Computed values

| compound | space group | case | lab value | theory | remark | result |
|---|---|---|---|---|---|---|
| K4CdBi2 | R-3m | (11-20) facet, film thickness 9.1 Å | - | r²SCAN | - | E_vac − E_CBM 2.67 eV |
| Cu2Cr3TaS8 | P2/m | Cd dopant on a Cu site, substitution level 1/4 | - | N12 | not the ground state; doubtful: it includes the strain energy of another functional's geometry | substitution energy E_sub -0.21 eV |
| BiInO3 | Pna21 | - | - | rSCAN | doubtful: it includes the strain energy of another functional's geometry | formation energy per atom -1.58 eV per atom |
| PdAuSn4 | P4/mmm | - | - | GGA-PBEsol | - | electronic density of states near the Fermi level (within about 0.4 eV) 0.431 states/eV per atom; G_VRH 8.56 GPa; Young's modulus E in the Hill approximation 24.85 GPa; C11 97.85 GPa; C12 86.53 GPa; C13 73.95 GPa |
| Hf2Ni9Sn | P4/mmm | neutral Sn vacancy, 48-atom supercell | - | SOGGA | - | electronic density of states near the Fermi level (within about 0.4 eV) 0.847 states/eV per atom |
| SiC | Amm2 | (010) facet, film thickness 12.6 Å | SiC (4H, P63mc): work function 4.5 eV | r²SCAN+rVV10 | - | work function 4.40 eV |
| WSSe | Pnma | two-dimensional crystal, 3L | - | HISS | - | ionization energy 5.55 eV |
| Pt3Se4Te2 | Cm | - | - | r²SCAN+D3(BJ) | - | V/N 22.0 Å3/atom |
| HfWAs2 | Pmc21 | - | - | r²SCAN | - | calculated energy gap 0.00 eV |
| CdZn3Te4 | Cm | (010) facet, film thickness 4.4 Å | - | GGA-PBEsol | - | ionization energy 5.37 eV |
| In2Al5P4As3 | R3m | neutral antisite P on the As sublattice (site 1 of 3), 42-atom supercell | - | r²SCAN | - | average nearest-neighbor outward relaxation at the defect site -0.060 angstrom; largest atomic shift in the host crystal 0.072 angstrom |
| Ge3Si7C2 | P3m1 | neutral O in an interstitial position, 36-atom supercell | - | HSE | doubtful: the cells may differ in a second way, such as a distortion that only some of them made, so their differences needn't come from the stated change | electronic density of states near the Fermi level (within about 0.4 eV) 0.037 states/eV per atom |
| TlHgCl3 | Pnma | (100) facet, film thickness 9.1 Å | bulk TlHgCl3 (Pnma): band gap 2.74 eV (single crystal, 292 K, optical absorption edge) | HISS | - | calculated energy gap 4.27 eV |
| Sc2S | P6_3mc | N dopant on a S site, substitution level 1/8 | - | r²SCAN+D3(BJ)-ATM | - | substitution energy E_sub 0.39 eV |
| D022 TaAl3 | I4/mmm | Sc dopant on a Ta site, substitution level 1/9 | - | optB88-vdW | - | electronic density of states near the Fermi level (within about 0.4 eV) 0.224 states/eV per atom |
| HfZr3CN3 | P4mm | neutral C vacancy, 32-atom cell, from the pure elements | - | GGA-PBEsol | - | energy of formation 1.45 eV |
| RbBaRhF6 | F-43m | Ca dopant on a Rb site, substitution level 1/4 | - | GGA-PBEsol | doubtful: the moment doesn't fit the electron count, so bands are partly filled on this k-mesh | net spin magnetization integrated over the cell 0.816 μB; highest spin moment of any atom 0.142 μB |
| RbK2BiI6 | R3 | Ba dopant on a K site (site 1 of 2), substitution level 1/8 | - | PET-OMat-S+D3(BJ) (machine-learned potential) | - | substitution energy E_sub -1.47 eV |
| Hf5TiC3N3 | P3m1 | Si dopant on a C site (site 1 of 3), substitution level 1/9 | - | HSEsol | - | electronic density of states near the Fermi level (within about 0.4 eV) 0.215 states/eV per atom |
| Hf6FeGe2 | P31m | - | - | r²SCAN+rVV10 | - | electronic density of states near the Fermi level (within about 0.4 eV) 0.912 states/eV per atom |
| NbMo3S4Se4 | - | Fe dopant on a Mo site (next to 2 S and 4 Se) in a sheet, 11.1% Fe-doped | - | r²SCAN | - | electronic density of states near the Fermi level (within about 0.4 eV) 0.198 states/eV per atom |
| RhNiP | P-62m | (10-10) surface, 20.4 Å film | - | HSE | - | work function 4.95 eV |
| Ca2Ni3GaSi4 | C222 | Ag dopant on a Ni site (4-fold site), substitution level 1/9 | - | r²SCAN | - | substitution energy E_sub 0.64 eV |
| Ga3AlN3P | R3m | C dopant on a N site, substitution level 1/12 | - | r²SCAN+D4 | - | net spin magnetization integrated over the cell 1 μB; highest spin moment of any atom 0.375 μB |
| KCaSbI6 | P312 | (11-20) surface, 15.7 Å film | - | AM05 | - | E_vac − E_CBM 3.89 eV |
| NiCu | P6_3/mmc | neutral Ni vacancy, 36-atom supercell | - | PBEsol+DMFT | - | max. long-lived d moment (PM state) 0.304 μB; maximum instantaneous local moment of a d shell 1.008 μB |
| Pb2Sn2S3Te | P-1 | - | - | HISS | - | calculated smallest valence-to-conduction band gap at the same k-point 0.479 eV |
| Zr2TiSi2 | P4/mbm | - | - | PET-OMAD-S (machine-learned potential) | - | lowest zone-center optical phonon frequency (negative if imaginary) 101.5 cm-1 |
| ScPtGa | Pnma | - | - | MVS | - | calculated energy gap 0.00 eV |
| Yb2PdIr3 | R-3m | - | - | r²SCAN-L | - | electronic density of states near the Fermi level (within about 0.4 eV) 0.712 states/eV per atom |
| VO | P4/nmm | - | - | PBEsol+DMFT | - | max. long-lived d moment (PM state) 0.538 μB; maximum instantaneous local moment of a d shell 1.800 μB; quasiparticle mass renormalization 1.851 |
| Ti10PtSb5 | I422 | neutral antisite Ti on the Sb sublattice (next to 2 Pt and 8 Ti), 32-atom supercell | - | r²SCAN | - | average nearest-neighbor outward relaxation at the defect site -0.059 angstrom; largest atomic shift in the host crystal 0.108 angstrom |